{"formula": "SnSe15O32", "sg": "Cm", "xc": "HSE06+D3", "formation enthalpy [eV atom⁻¹]": -0.7}
{"formula": "In3SbSe2", "sg": "I4/mmm", "case": "(211) slab", "xc": "r²SCAN+rVV10", "E_surf [J m⁻²]": 0.5}
{"formula": "Al2Y3Li", "sg": "P-3m1", "xc": "r²SCAN", "formation energy E_f of the most favorable swap defect between two different elements [eV]": -0.20}
{"formula": "InCd6Li12", "sg": "R-3", "case": "(02-21) slab", "xc": "r²SCAN", "work function Φ [eV]": 3.1}
{"formula": "TaCa7Si4O17F", "sg": "Pc", "xc": "r²SCAN", "formation enthalpy [eV atom⁻¹]": -3.4}
{"formula": "Pt2Si", "sg": "I4/mmm", "case": "(213) surface", "experiment": "Pt2Si (I4/mmm): work function = 5.6 eV", "xc": "r²SCAN+rVV10", "work function Φ [eV]": 5.2}
{"formula": "GdZrNi2As2", "sg": "P63/mmc", "xc": "r²SCAN", "formation enthalpy [eV atom⁻¹]": -1.1}
{"formula": "MgGeP2", "sg": "P-4m2", "case": "treated as non-magnetic", "experiment": "MgGeP2 (sphalerite, F-43m): band gap = 2.0 eV", "xc": "r²SCAN", "calculated Eg^dir [eV]": 0.59}
{"formula": "ZrSrSe3", "sg": "Pnma", "xc": "r²SCAN", "rigidity modulus [GPa]": 28, "Young's modulus [GPa]": 70}
{"formula": "Cd5TeSe4", "sg": "I-4m2", "experiment": "CdSe0.8Te0.2 (alloy, P63mc): band gap = 1.56 eV (film, optical absorption)", "xc": "HSE", "calculated energy band gap [eV]": 1.3}
{"formula": "Cs2N2O5", "sg": "Ima2", "xc": "r²SCAN", "D_calc [g/cc]": 3.59, "decomposition energy ΔEd (compound minus competing phases) [meV atom⁻¹]": 10, "cohesive energy Ec [eV atom⁻¹]": 3.82}
{"formula": "Zn11Y3", "sg": "Immm", "xc": "r²SCAN", "formation energy E_f of the most favorable swap defect between two different elements [eV]": 2.16}
{"formula": "SnZnCu2Se2S2", "sg": "Fmm2", "case": "O_i defect", "xc": "the study of a defect (r²SCAN, against HSE06's band edges)", "ΔHf of the defect at EF = E_VBM + Eg/2 in its most favorable growth limit [eV]": 2.09, "formation energy of the interstitial with the Fermi level at midgap, referenced to the pure element [eV]": -0.45}
{"formula": "NiSmSb2", "sg": "P4/nmm", "xc": "r²SCAN+rVV10", "D_calc [g/cc]": 8.31, "decomposition energy ΔEd (compound minus competing phases) [meV atom⁻¹]": 39, "total density of states (TDOS) at EF [per eV per atom]": 0.57}
{"formula": "Hg2CuBS4", "sg": "I-4", "xc": "HSE", "calculated Eg^dir [eV]": 1.25, "calculated Eg (with SOC) [eV]": 1.26}
{"formula": "InEu3O", "sg": "Pm-3m", "xc": "r²SCAN", "bulk modulus B [GPa]": 50}
{"formula": "Bi4Sm5Te", "sg": "I4/m", "case": "V_Te× defect, Te-rich conditions", "xc": "r²SCAN+rVV10", "formation enthalpy [eV]": 4.6}
{"formula": "Mo3Ir", "sg": "Pm-3n", "case": "(321) surface", "xc": "GGA-PBEsol", "E_surf [J m⁻²]": 3.2}
{"formula": "SnCdSbP", "sg": "Cc", "xc": "r²SCAN+rVV10", "D_calc [g/cc]": 5.41, "decomposition energy ΔEd (compound minus competing phases) [meV atom⁻¹]": 20, "cohesive energy Ec [eV atom⁻¹]": 2.86}
{"formula": "La3Pd4Ge4", "sg": "Immm", "case": "(114) surface", "xc": "r²SCAN", "E_surf [J m⁻²]": 1.0}
{"formula": "KZnSb", "sg": "P63/mmc", "xc": "r²SCAN", "bulk modulus B [GPa]": 29}
{"formula": "AlCd2AgTe4", "sg": "I-42m", "case": "V_Te× defect, Te-rich conditions", "xc": "r²SCAN+rVV10", "formation enthalpy [eV]": 2.8}
{"formula": "La2Pd5Cu5", "sg": "Pmmm", "xc": "r²SCAN", "net spin moment [Bohr magnetons per atom]": 0.0}
{"formula": "Ca2BeSi2O7", "sg": "P-421m", "xc": "r²SCAN", "formation enthalpy [eV atom⁻¹]": -3.2}
{"formula": "Ga4Ni4Pr3", "sg": "I-43m", "case": "(211) slab", "xc": "r²SCAN", "Ead of N using r²SCAN [eV]": -1.54}
{"formula": "AlZr2N MAX phase", "xc": "r²SCAN", "formation enthalpy [eV atom⁻¹]": -1.2}
{"formula": "Ni4SiP", "sg": "Pnma", "xc": "r²SCAN", "formation enthalpy [eV atom⁻¹]": -0.5}
{"formula": "Sr2Bi2S5", "sg": "Pnma", "xc": "r²SCAN", "formation enthalpy [eV atom⁻¹]": -1.3}
{"formula": "AlTi3B4", "sg": "Pmmm", "xc": "r²SCAN+rVV10", "formation enthalpy [eV atom⁻¹]": -0.9}
{"formula": "Ni5O6", "sg": "C2/m", "xc": "r²SCAN", "crystal elongation from the Wulff construction": 1.01, "Wulff shape flatness": 1.13, "relative area of the most exposed facet family in the Wulff construction [%]": 52, "weighted surface energy γ̄ (Wulff shape) [J m⁻²]": 1.054, "energy of formation for a particle 5 nanometres in size [eV atom⁻¹]": -1.015}
{"formula": "V8Zn16Bi7HoO48", "sg": "P1", "xc": "r²SCAN", "remark": "4f moments left out", "net spin moment [Bohr magnetons per atom]": 0.0}
{"formula": "Al9TiTb2", "sg": "P4/mmm", "case": "(113) slab", "xc": "r²SCAN", "E_surf [J m⁻²]": 1.3}